Calculated properties

DFT-PBE gives a neutral Sn antisite on the Ge site (site 2 of 4) in ordered Sn0.25Si0.25Ge0.5 [P1, No. 1] (supercell size: 32 atoms) a mean outward shift of the defect site's first shell of neighbours of 0.130 Å and a largest shift of a host atom of 0.135 Å.
LAK predicts that PtSn4 [C2/c] has a density of states within about 0.4 eV of the Fermi level of 0.294 states/eV per atom.
DFT (LDA) predicts that perovskite CaNiH3 has a density of states within about 0.4 eV of the Fermi level of 0.165 states/eV per atom.
DFT-PBE gives a neutral Au vacancy defect in Au3Cd [Pm-3m, No. 221] (supercell size: 32 atoms) a mean outward shift of the defect site's first shell of neighbours of -0.056 Å and a largest shift of a host atom of 0.123 Å.
DFT-PBEsol predicts that a (001) film of TiSi (thickness ≈ 10 Å, Pt substituted for the outermost Si) has a density of states within about 0.2 eV of the Fermi level of 0.985 states/eV per atom and a largest spin moment on one atom of 0.000 μB.
rSCAN predicts that Se2SiO6(010) [P21/c, No. 14] (6.5 Å thick) has an ionization energy of 7.36 eV.
DFT (r2SCAN) gives wurtzite MgTe(10-10) [P63mc, No. 186] (4.0 Å thick) an ionization energy of 6.09 eV.
r²SCAN+D3(BJ) gives a sheet of WSeTe [P63mc, No. 186] (1L nanosheet) a hole mass (harmonic mean over directions) of 0.499 m_e.
DFT-PBE predicts that a neutral As vacancy defect (site 1 of 4) in ordered Ga0.75Al0.25As [P3m1, No. 156] (supercell size: 32 atoms) (remark: doubtful: the moment doesn't fit the electron count, so bands are partly filled on this k-mesh) has a net spin moment of the cell of 0.667 μB and a largest spin moment on one atom of 0.038 μB.
DFT (r2SCAN) gives β-Ga2O3(001) [C2/m, No. 12] (16.9 Å thick) an ionization energy of 7.06 eV.
DFT-PBE gives ordered In0.25Ga0.75Sb(11-20) [R3m, No. 160] (6.7 Å thick) a surface energy of 0.41 J/m².
PBE+D3(BJ) gives a sheet of ZrSnS2Se2 [Pm, No. 6] (1L nanosheet) (remark: doubtful) a work function of 6.02 eV.
DFT-PBE predicts that an O-for-N substitution (site 4 of 4) in ordered In0.25Ga0.75N [P3m1, No. 156] (with 25% oxygen) has a lattice constant a of 3.332 Å, a lattice constant c of 11.12 Å, a mean distance from the doped site to its 4 nearest neighbours of 2.130 Å and a change in volume per atom of 4.275 %.
DFT (LDA) gives bcc Fe [Im-3m, No. 229] a magnetic moment of 2.16 μB per atom. When it is measured, the saturation moment per atom is 2.2 μB (bcc).
PET-OMAD-S (machine-learned potential) predicts that zircon-type BTaO4(110) (6.6 Å thick) has a surface energy of 1.70 J/m².
DFT-PBEsol predicts that CdHfO3 [R3c, No. 161] has a volume of 12.6 Å³ per atom.
DFT (r2SCAN) predicts that the (110) surface of HfTiN2 [P4/mmm] (8.7 Å film) (remark: doubtful: it includes the strain energy of another functional's geometry) has a surface energy of 1.54 J/m².
r²SCAN+D3(BJ) gives a Fe-for-Mo substitution in WMoS2Se2 [P-6m2, No. 187] (with 11.1% iron) a net spin moment of the cell of 2.012 μB and a largest spin moment on one atom of 1.865 μB.
optB88-vdW predicts that a neutral Ru antisite on the Cu site in RuCuAl4 [P4/mmm, No. 123] (24-atom supercell, referenced to the pure elements) (remark: doubtful: it includes the strain energy of another functional's geometry) has a formation energy of -1.63 eV.
DFT-PBE gives ordered Ge0.5Si0.5O2 [P21, No. 4] a lattice constant a of 5.077 Å, a lattice constant b of 5.115 Å, a lattice constant c of 7.147 Å, a density of 2.947 g/cm³, a β of the conventional cell of 90.27 ° and a mean distance from Si to its 4 nearest neighbours of 1.630 Å.
r²SCAN+SOC gives Sn2PbSiGe4 [Pm, No. 6] (remark: doubtful: it includes the strain energy of another functional's geometry) a formation energy of 0.15 eV per atom.
DFT (LDA) predicts that diamond cubic Si(001) (H-terminated 10.9 Å slab) has a surface energy relative to the bulk and H2 molecules of 0.167 J/m².
PBE+D3(BJ) gives 2H-NbSe2 [P63/mmc, No. 194] (remark: doubtful) a density of states within about 0.4 eV of the Fermi level of 0.699 states/eV per atom.
AM05 gives a neutral La vacancy in La2O3 [P6/mmm] (under +2% of biaxial strain in the (0001) plane, 30-atom cell) (remark: doubtful: the moment doesn't fit the electron count, so bands are partly filled on this k-mesh) a calculated widest gap near the Fermi level of 2.494 eV and a calculated gap between filled and empty levels of 0.000 eV. As measured, undoped La2O3 (P-3m1) has a band gap of 5.5 eV (optical edge).